Calculated properties

When cubic SrTiO3 (Pm-3m) (under biaxial strain of +1.5% in the (111) plane) is calculated with DFT-PBEsol, the lattice constant a is 3.923 Å, the calculated density is 5.048 g/cm³, the ⟨d_NN⟩ is 2.120 Å, the distance from strontium to the closest atom in its first coordination shell is 2.752 Å, the maximum first-shell Sr–neighbour separation r_max is 2.796 Å and the relative change in the (111) interplanar spacing is -0.931 %. Experiment gives unstrained SrTiO3 (Pm-3m) a density of 5.13 g/cm³ (synthetic). Experiment gives unstrained SrTiO3 (perovskite, Pm-3m) a = 3.92 Å (cubic perovskite cell).
When Tl2InI3 (Cmmm) (at 4.5 GPa) is calculated with DFT-PBEsol, the lattice constant a is 5.572 Å, the unit-cell edge length b is 16.73 Å, the unit-cell edge length c is 3.940 Å, the calculated density is 8.179 g/cm³, the ⟨d_NN⟩ is 3.407 Å and the distance from iodine to the closest atom in its first coordination shell is 3.402 Å.
We ran DFT-PBE on Cu7 In1 O4 (P2/m) (under biaxial strain of +3% in the (100) plane) and found that its lattice constant a is 4.207 Å, its unit-cell edge length b is 6.118 Å, its unit-cell edge length c is 7.037 Å, its calculated density is 5.812 g/cm³, its ⟨d_NN⟩ is 1.929 Å and its distance from copper to the closest atom in its first coordination shell is 1.858 Å.
When CdCl2 (R-3m) (+0.75% biaxial strain in the (0001) plane) is calculated with r2SCAN+D3(BJ), the lattice constant a is 3.871 Å, the unit-cell edge length c is 17.25 Å, the calculated density is 4.082 g/cm³, the ⟨d_NN⟩ is 2.648 Å, the distance from chlorine to the closest atom in its first coordination shell is 2.648 Å and the maximum first-shell Cl–neighbour separation r_max is 2.648 Å. Experiment gives unstrained CdCl2 (hexagonal, R-3m) a = 3.854, c = 17.46 Å and a density of 4.047 g/cm³ (298 K).
We ran DFT (LDA) on ordered Hf0.75Zr0.25Se2 (C2/m) and found that its lattice constant a is 13.12 Å, its unit-cell edge length b is 7.399 Å, its unit-cell edge length c is 5.831 Å, its calculated density is 7.386 g/cm³, its ⟨d_NN⟩ is 2.597 Å and its β angle of the conventional unit cell is 90.00 °.
When In1 O3 Sc1 (R-3) (under biaxial strain of +1% in the (0001) plane) is calculated with DFT-PBEsol, the lattice constant a is 5.511 Å, the unit-cell edge length c is 15.08 Å, the calculated density is 5.220 g/cm³, the ⟨d_NN⟩ is 2.081 Å, the distance from indium to the closest atom in its first coordination shell is 2.187 Å and the maximum first-shell In–neighbour separation r_max is 2.199 Å.
We ran PBE+D3(BJ) on Mo3 S8 Ta1 (Imm2) (+1% uniaxial strain parallel to [001]) and found that its lattice constant a is 3.184 Å, its unit-cell edge length b is 23.86 Å, its unit-cell edge length c is 5.585 Å, its calculated density is 5.676 g/cm³, its ⟨d_NN⟩ is 2.411 Å and its distance from sulfur to the closest atom in its first coordination shell is 2.407 Å.
We ran PBE+D3(BJ) on Mo1 Se1 Te1 (R3m) and found that its lattice constant a is 3.390 Å, its unit-cell edge length c is 19.68 Å, its calculated density is 7.697 g/cm³, its ⟨d_NN⟩ is 2.594 Å, its distance from tellurium to the closest atom in its first coordination shell is 2.704 Å and its maximum first-shell Te–neighbour separation r_max is 2.704 Å.
When Al1 O6 Y3 (R3) is calculated with DFT-PBEsol, the lattice constant a is 5.520 Å, the unit-cell edge length c is 14.17 Å, the calculated density is 5.191 g/cm³ and the ⟨d_NN⟩ is 2.031 Å.
We ran DFT-PBEsol on La2ScAlO6 (P4/mmm) and found that its lattice constant a is 3.928 Å, its unit-cell edge length c is 7.725 Å, its calculated density is 6.208 g/cm³, its ⟨d_NN⟩ is 2.068 Å, its distance from aluminum to the closest atom in its first coordination shell is 1.813 Å and its maximum first-shell Al–neighbour separation r_max is 1.964 Å.
We ran DFT-PBEsol on merenskyite (PdTe2) and found that its lattice constant a is 4.040 Å, its unit-cell edge length c is 5.064 Å, its calculated density is 8.389 g/cm³, its ⟨d_NN⟩ is 2.697 Å, its distance from tellurium to the closest atom in its first coordination shell is 2.697 Å and its maximum first-shell Te–neighbour separation r_max is 2.697 Å. In the lab, it shows a = 4.037, c = 5.126 Å (Cd(OH)2 type, 293 K, X-ray powder diffraction) and a density of 8.3 g/cm³ (Cd(OH)2 (C6) type, single crystal, X-ray density).
When SnGeSe2 (R-3m) (-1.5% biaxial strain in the (11-20) plane) is calculated with DFT-PBE, the lattice constant a is 4.098 Å, the unit-cell edge length c is 20.03 Å, the calculated density is 5.901 g/cm³, the ⟨d_NN⟩ is 2.850 Å, the distance from germanium to the closest atom in its first coordination shell is 2.815 Å and the maximum first-shell Ge–neighbour separation r_max is 2.854 Å.
When ordered Sn1.5Ge0.5C (P3m1) (under 8 GPa) is calculated with DFT-PBEsol, the lattice constant a is 3.420 Å, the unit-cell edge length c is 21.03 Å, the calculated density is 7.058 g/cm³, the ⟨d_NN⟩ is 2.265 Å, the distance from tin to the closest atom in its first coordination shell is 2.111 Å and the maximum first-shell Sn–neighbour separation r_max is 3.420 Å.
When ordered SnS0.6Se1.4 (P3m1) is calculated with rev-vdW-DF2, the lattice constant a is 3.814 Å, the unit-cell edge length c is 30.25 Å, the calculated density is 5.413 g/cm³ and the ⟨d_NN⟩ is 2.693 Å.
When CaMg7Si4 (P-43m) is calculated with DFT-PBE, the lattice constant a is 6.467 Å, the calculated density is 1.980 g/cm³ and the ⟨d_NN⟩ is 2.779 Å.
We ran DFT-PBE on MoSi2-type OsAl2 (under biaxial strain of +0.8% in the (001) plane) and found that its lattice constant a is 3.209 Å, its unit-cell edge length c is 8.291 Å, its calculated density is 9.497 g/cm³, its ⟨d_NN⟩ is 2.638 Å, its distance from osmium to the closest atom in its first coordination shell is 2.638 Å and its maximum first-shell Os–neighbour separation r_max is 3.209 Å. In the lab, unstrained OsAl2 (I4/mmm) shows a = 3.162, c = 8.302 Å.
We ran DFT (LDA) on Cu3 In1 (P-3m1) (under 6 GPa) and found that its lattice constant a is 2.751 Å, its unit-cell edge length c is 8.090 Å, its calculated density is 9.565 g/cm³, its ⟨d_NN⟩ is 2.503 Å, its distance from copper to the closest atom in its first coordination shell is 2.431 Å and its maximum first-shell Cu–neighbour separation r_max is 2.751 Å.
When TiAl (C2/m) is calculated with DFT-PBEsol, the lattice constant a is 9.988 Å, the unit-cell edge length b is 2.935 Å, the unit-cell edge length c is 4.738 Å, the calculated density is 3.921 g/cm³, the ⟨d_NN⟩ is 2.738 Å and the β angle of the conventional unit cell is 114.1 °. In experiments on TiAl (P4/mmm), the density is 3.76 g/cm³.
When Co1 Pd1 Pt1 Zn1 (Pmm2) (under biaxial strain of -1% in the (100) plane) is calculated with DFT-PBE, the lattice constant a is 2.809 Å, the unit-cell edge length b is 3.582 Å, the unit-cell edge length c is 5.517 Å, the calculated density is 12.74 g/cm³, the ⟨d_NN⟩ is 2.636 Å and the distance from palladium to the closest atom in its first coordination shell is 2.655 Å.
We ran PBE+D3(BJ) on S4 Sn1 V1 (P3m1) (under biaxial strain of +1% in the (0001) plane) and found that its lattice constant a is 3.505 Å, its unit-cell edge length c is 11.32 Å, its calculated density is 4.106 g/cm³, its ⟨d_NN⟩ is 2.477 Å, its distance from vanadium to the closest atom in its first coordination shell is 2.413 Å and its maximum first-shell V–neighbour separation r_max is 2.418 Å.
When Al1 Ga1 In1 O6 Sc1 (R3) (under biaxial strain of -1.5% in the (0001) plane) is calculated with DFT-PBEsol, the lattice constant a is 5.046 Å, the unit-cell edge length c is 14.10 Å, the calculated density is 5.646 g/cm³, the ⟨d_NN⟩ is 1.938 Å, the distance from gallium to the closest atom in its first coordination shell is 1.941 Å and the maximum first-shell Ga–neighbour separation r_max is 2.054 Å.
When Cu4 Fe1 La1 Sn1 (Pnma) is calculated with DFT-PBE, the lattice constant a is 8.333 Å, the unit-cell edge length b is 5.253 Å and the unit-cell edge length c is 10.67 Å.
When Al2 In1 N4 Sc1 (P3m1) is calculated with DFT-PBE, the lattice constant a is 3.333 Å, the unit-cell edge length c is 10.75 Å, the calculated density is 4.333 g/cm³, the ⟨d_NN⟩ is 1.973 Å, the distance from indium to the closest atom in its first coordination shell is 2.102 Å and the maximum first-shell In–neighbour separation r_max is 2.197 Å.
We ran DFT-PBE on InGaTe2 (I222) (+2% biaxial strain in the (010) plane) and found that its lattice constant a is 7.146 Å, its unit-cell edge length b is 8.258 Å, its unit-cell edge length c is 8.660 Å, its calculated density is 5.716 g/cm³, its ⟨d_NN⟩ is 2.921 Å and its distance from gallium to the closest atom in its first coordination shell is 2.697 Å.